tetragonal CoSb2O4 in P42/m by hybrid DFT (HSE06) → size of the largest magnetic moment inside any cobalt atomic sphere 2.62 Bohr magnetons; vs measured: CoSb2O4 (P42/mbc): ordered moment 3.73 μB (for Co, neutron powder diffraction)
monoclinic PuCr2K2S6 in C2/m by r²SCAN shifted to the HSE06 gap → static index of refraction (electronic only) 2.38, ion-clamped dielectric constant 5.66, refractive index at 589 nm 2.61, zero-frequency electronic birefringence Δn(0) 0.341, birefringence Δn at 589 nm 0.566, absorption threshold for vertical transitions at α = 1 μm⁻¹ 2.32 eV
monoclinic TmO2H by DFT (r2SCAN) → enthalpy of formation -2.9 eV/atom
tetragonal ZrY2 in I4/mmm by DFT (r2SCAN) → reflectivity at 450 nm 51 %, reflectivity at 550 nm 55 %, reflectivity at 633 nm 56 %, reflectivity at 650 nm 57 %